DFT results

crystal; symmetry; system; theory; remark; result; observed
cubic perovskite KCdF3; -; -; PET-MAD-S 1.6 (machine-learned potential); -; atomic volume 16.8 Å^3/atom; KCdF3 (Pnma): volume 16.13 Å³/atom (diffraction)
HfTaSi(010) slab; Ima2; 9.5 Å thick; r²SCAN; -; density of electronic states g(E) within roughly 0.2 eV on either side of the Fermi level 0.793 states/eV per atom; -
HfSnS4; C2/m; sheet, 1 layer; LDA; -; ionization potential 6.70 eV; -
AuCuSn2; Pnnm; -; GGA-PBEsol; -; calculated band-gap energy 0.00 eV; -
CoCuSi2; Pmn21; (100) surface, 10.2 Å film; GGA-PBEsol; doubtful: it includes the strain energy of another functional's geometry; surface energy 1.89 J/m2; -
Hf2TiVO8; Pm; neutral oxygen vacancy (Vac_O) (site 6 of 8), 24-atom cell, chemical potentials of the pure elements; GGA-PBE; doubtful; ΔEf 5.69 eV; -
CaSiTe3; R3m; ultrathin sheet, layer count 2; rev-vdW-DF2; -; "mean distance to the closest neighbouring atom 2.908 Å; height difference Δz between the highest and lowest atoms 18.38 Å; mean interlayer distance 10.78 Å"; -
beta-Ge3N4; P63/m; -; GGA-PBE; -; calculated band-gap energy 2.21 eV; -